Simulation summary

Task: estimate the r²SCAN + SOC result for conduction-band electrons in InNb$_{3}$O$_{9}$ (P2$_{1}$).
Answer: thermopower at 600 K for a doping level of 1e+18 cm⁻³ -623 μV K⁻¹, thermopower at 600 K for a doping level of 1e+19 cm⁻³ -426 μV K⁻¹, thermopower at 600 K for a doping level of 1e+20 cm⁻³ -236 μV K⁻¹ and thermopower at 600 K for a doping level of 1e+21 cm⁻³ -89 μV K⁻¹

Q: What does r²SCAN + SOC give for holes in AlSb (F-43m)?
A: The maximum S²σ/τ at 600 K for abs(S) ≥ 100 μV/K is 18 ×10¹⁰ W/(m K² s) and the maximum S²σ/τ at 900 K for abs(S) ≥ 100 μV/K is 40 ×10¹⁰ W/(m K² s).

Q: What does r²SCAN+rVV10 give for AgBrHgS (Pmma) (remark: has imaginary modes; without LO-TO splitting)?
A: The highest phonon wavenumber at q = 0 (without LO–TO splitting) is 336 cm^-1.

Experiment gives COS (R3m) a refractive index of 1.574 (film, at 670 nm, 50 K, two-angle laser interferometry).
Q: What does r²SCAN and r²SCAN+rVV10 give for COS (R3m)?
A: The ordinary refractive index is 1.459 and the refractive index for light polarized along the c axis is 1.825.

Q: What does HSE06 give for AsCaRb (P4/nmm)?
A: The optical dielectric constant is 5.17, the RI is 2.27, the n$_{max}$ − n$_{min}$ is 0.122, the reflectivity below the band gap is 0.151 and the optical polarizability is 14.3 Å³ per formula unit.

Task: estimate the r²SCAN+U result for Sr3NiIrO6 (R-3c).
Answer: ⟨ω$_{ph}$⟩ 280 cm^-1, Debye temperature Θ$_{D}$ based on the mean phonon frequency ⟨ω⟩ 537 K, largest phonon band gap 47 cm^-1, zero-point energy correction 52.1 meV/atom and specific isochoric heat capacity c$_{v}$ at T = 298 K 0.377 J/g·K

Task: estimate the r²SCAN result for Ca$_{3}$LaP$_{3}$ (P2$_{1}$3) (T/K = 300).
Answer: frequency below which phonons contribute 50% of κ$_{L}$ 53 cm^-1 and frequency below which phonons contribute 90% of κ$_{L}$ 187 cm^-1

Q: What does r²SCAN + SOC give for electrons in CuSbS3 (R-3) (remark: The undoped crystal's own electrons and holes change the coefficient by 10 μV/K or more up to 10¹⁹ per cm³ at 600 K and up to 10²⁰ at 900 K, and the second set's often at heavier doping and lower temperature too. Those values hang on the gap, and on giving electrons and holes the same relaxation time. r2SCAN usually makes a gap too narrow. HSE06 gives these bands a gap of 0.86 eV)?
A: The thermopower at 300 K for a doping level of 1e+18 cm⁻³ is -277 μV K⁻¹, the thermopower at 300 K for a doping level of 1e+19 cm⁻³ is -158 μV K⁻¹, the thermopower at 300 K for a doping level of 1e+20 cm⁻³ is -84 μV K⁻¹ and the thermopower at 300 K for a doping level of 1e+21 cm⁻³ is -16 μV K⁻¹.